Computed values

Compound, Theory, Volume per atom [Å³ per atom], experiment
zinc-blende magnesium monosulfide, r2SCAN+D4, 22, MgS (Fm-3m): volume 17.61 Å³/atom (diffraction)